formula	space group	system	theory	volume per atom [Å³/atom]	lab value
FeCoPt2	P4/mmm	-	PBEsol	13.2	-
GaAlNAs	P3m1	-1% biaxial strain in the (0001) plane	PBE	16.9	-
tausonite (STO)	-	+2% biaxial strain in the (110) plane	PBE	12.6	unstrained SrTiO3 (Pm-3m): volume = 11.91 Å³/atom (diffraction)
K4PtNi	R-3m	+2% uniaxial strain along [1-100]	PBEsol	36.2	-
Nb4S5Se3	P3m1	+1% biaxial strain in the (0001) plane	r2SCAN+D3(BJ)	20.8	-
AgCu3O2	Cmce	-	PBE	14.7	-
Mg2B2O5	P-1	-	SevenNet-l3i5+D3(BJ) (machine-learned potential)	9.6	volume = 9.52 Å³/atom (296 K, diffraction)
ErReAg4	F-43m	-	PBEsol	18.0	-
TaSi2C3	P3m1	-2.4% biaxial strain in the (0001) plane	PET-MAD-S 1.6 (machine-learned potential)	11.2	-
MgZn5O6	Cm	-	MACE-MPA-0 (machine-learned potential)	12.4	-
ScAl2N3	P3m1	-	PET-OMAD-S (machine-learned potential)	11.7	-
Cs3PdF5	P4/mbm	-	MACE-MPA-0 (machine-learned potential)	24.7	-